Simulation summary

crystal; symmetry; system; theory; theoretical band gap E_g [eV]; measured
WB₄; Immm, no. 71; +1.5% (001) biaxial strain; r²SCAN; 0.00; -
InAl₂GaPAs₃; Pm, no. 6; +1% (001) biaxial strain; HSE06@PBE; 1.77; -
Mg3Zn3P4; P-43m; -; GGA-PBE; 0.74; -
cubic SnP; -; -; AM05; 0.00; -
fluorite CeO₂; -; +4.5% shear deformation between [110] and [001]; GGA-PBE; 1.85; unstrained CeO2 (fluorite, Fm-3m): band gap 3.25 eV (powder, diffuse reflectance)
Ca₂Ag₃Ga₃; Pm, no. 6; -; GGA-PBEsol; 0.00; -
YAlO₃; R32, no. 155; -; PBE0; 6.55; -
Hf₂ZrTiO₈; Pmm2, no. 25; P = 3 GPa; r²SCAN; 3.10; -
Mo₂SSeTe₂; P3m1, no. 156; -; LDA; 0.38; -
YScAlN₃; Imm2, no. 44; -; RPBE; 0.62; -
GaAlN2; R-3m; +2% biaxial strain in the (0001) plane; PBE0@PBE; 3.95; -
ordered Sn₀.₂₅Si₀.₇₅O₂; P3, no. 143; at the lattice parameters of GeSi₃O₈; HSE06; 5.40; -
ordered Mg₀.₂₅Zn₀.₇₅O; P3m1, no. 156; -; GW (G0W0 from PBEsol); 2.54; Mg0.25Zn0.75O (alloy, P63mc): band gap 3.83 eV (film, optical absorption)
21R-SiC; -; +4.5% shear deformation between [0001] and [1-100]; GFN1-xTB (tight binding); 2.06; unstrained SiC (21R, R3m): band gap 2.86 eV (exciton energy gap, at 4.2 or 6 K)
InAlO₃; R-3c, no. 167; -; HSE06; 3.77; -
MgSn₃O₄; Cm, no. 8; -1.2% uniaxial deformation along [001]; PBE0@PBE; 2.46; -
Hf₂ZrTiN₄; C2/m, no. 12; +1.5% shear deformation between [001] and [010]; LDA; 0.00; -
ScNbH₂; Pmmm, no. 47; +1.6% uniaxial deformation along [100]; RPBE; 0.00; -
V₂W₅N₇; Amm2, no. 38; +3% shear deformation between [010] and [001]; GGA-PBE; 0.00; -
CsAu₃Se₂; P-3m1, no. 164; -; HSE06@PBE; 2.09; -
MgScGaSnN₄; Pm, no. 6; +3.6% (100) biaxial strain; PW91; 0.87; -
In₅GaSe₅S; P3m1, no. 156; +3% uniaxial deformation along [1-100]; r2SCAN+D3(BJ); 0.42; -
Sr2GaSbO6; P4/mcc; -; GGA-PBEsol; 1.20; Sr2GaSbO6 (B-site ordered tetragonal double perovskite, I4/m): band gap 3.83 eV (powder, 300 K, diffuse reflectance)
C₃Si; P-4m2, no. 115; -; revPBE; 1.28; -
ordered Al₂S₁.₅Se₁.₅; P2/m, no. 10; +0.75% uniaxial deformation along [100]; PBEsol+D3(BJ); 0.51; -
Al₂SbBi; Pm, no. 6; Pm-type order, 44% pairs of dissimilar atoms; PBE0@PBE; 1.73; -
ordered CuSe₀.₅Te₀.₅; P-6m2, no. 187; +1.6% [0001] uniaxial strain, lateral dimensions fixed; LDA; 0.00; -
GeSnO2; P4mm; -; LDA; 0.16; -
KLuTi₂O₆; Amm2, no. 38; -; HSE06; 3.96; -
Hg2CuTi-type Ti₂CoSi; -; -; RPBE; 0.00; -
ordered AlAs₀.₅Sb₀.₅; P-4m2, no. 115; -; GW (G0W0 from LDA); 1.09; -
rutile (TiO₂); -; +1.2% (001) biaxial strain; GGA-PBEsol; 1.86; unstrained TiO2 (rutile, P42/mnm): band gap 3.03 eV (direct forbidden)